LaYAu4 (space group P4/mmm) was studied in PBEsol, where its V/N equals 22 Å³/atom.
In the lab, VO2 (P21/c) shows a volume of 9.79 Å³/atom (diffraction). VO₂ (space group Pbca) was studied in MACE-MPA-0 (machine-learned potential), where its V/N equals 11 Å³/atom.
Ga₅As₄Sb (space group I4̄m2) was studied in HSE06, where its V/N equals 24 Å³/atom.
Experimentally, Po (Pm-3m) has a volume of 37.43 Å³/atom (283 K, diffraction). Within MS-B86bl, Po (space group Pm-3m) is found to have a V/N of 36 Å³/atom.
Y₄P₃Sb (space group Cmmm) was studied in r²SCAN, where its V/N equals 25 Å³/atom.
VAlO₄ (space group Cmcm) was studied in HSE06, where its V/N equals 11 Å³/atom.
Measurements on Zn2As2O7 (C2/c) find a volume of 12.13 Å³/atom (240 K, diffraction). Within r²SCAN, Zn₂As₂O₇ (space group P1̄) is found to have a V/N of 12 Å³/atom.
Ni₄Co₄FeMn (space group Pmm2) was studied in PBEsol (remark: doubtful), where its V/N equals 10 Å³/atom.
MoNbSe₄ (space group Pmma) was studied in BEEF-vdW, where its V/N equals 23 Å³/atom.
GaNiIr₂Ti₃Si₂ (space group Amm2) was studied in r²SCAN, where its V/N equals 14 Å³/atom.
Within PBEsol, Sc4CS3 (space group I4/mmm) is found to have a V/N of 16 Å³/atom.
Cd₂SrBa (space group R3m) was studied in HSE06, where its V/N equals 44 Å³/atom.
Ba2CuO2F2 (space group I4/mmm) was studied in SevenNet-l3i5 (machine-learned potential), where its V/N equals 17 Å³/atom.
Within PBEsol, In₆Ni (space group P4/mmm) is found to have a V/N of 23 Å³/atom.
TaNbSe8 (space group P422) was studied in PBEsol, where its V/N equals 22 Å³/atom.
Within MACE-MPA-0 (machine-learned potential), CuCd2AlSe4 (space group I-4) is found to have a V/N of 26 Å³/atom.